When LiO₃Br (R3m) is calculated with SevenNet-0 (machine-learned potential) (remark: without LO-TO splitting), the highest zone-center phonon frequency is 790 cm-1.
When zinc-blende BeS (F-43m) is calculated with PET-OMAD-S (machine-learned potential) (remark: without LO-TO splitting), the highest zone-center phonon frequency is 573 cm-1.
We ran PBEsol on Al₅RhW₂ (P4/mmm) (remark: without LO-TO splitting) and found that its highest zone-center phonon frequency is 372 cm-1.
When inverse perovskite InTi₃C is calculated with PBEsol (remark: without LO-TO splitting), the highest zone-center phonon frequency is 661 cm-1.
We ran PBEsol on B1 LaS (biaxially strained by -2.4% in the (001) plane) (remark: without LO-TO splitting) and found that its highest zone-center phonon frequency is 303 cm-1.
We ran PBEsol on ZnCNi₃ (Pm-3m) (remark: without LO-TO splitting) and found that its highest zone-center phonon frequency is 644 cm-1.
When hexagonal close-packed Re (biaxially strained by -2.4% in the (0001) plane) is calculated with EAM (force field) (remark: without LO-TO splitting), the highest zone-center phonon frequency is 250 cm-1.
We ran PET-MAD-S 1.6 (machine-learned potential) on AlScYN₃ (P3m1) (remark: without LO-TO splitting) and found that its highest zone-center phonon frequency is 705 cm-1.
When B2 MgY (Pm-3m) (+0.8% uniaxial strain along [110]) is calculated with MEAM (force field) (remark: without LO-TO splitting), the highest zone-center phonon frequency is 160 cm-1.
When omega-phase Ti (external pressure of 12 GPa) is calculated with LDA (remark: without LO-TO splitting), the highest zone-center phonon frequency is 242 cm-1.
In the lab, CdF2 (Fm-3m) shows a highest zone-centre phonon of 315 cm⁻¹ (300 K, Raman scattering). When CdF2 (P42/mnm) is calculated with PBEsol (remark: without LO-TO splitting), the highest zone-center phonon frequency is 450 cm-1.
When InCuAg₂ (P-6m2) is calculated with PET-OMAD-S (machine-learned potential) (remark: without LO-TO splitting), the highest zone-center phonon frequency is 209 cm-1.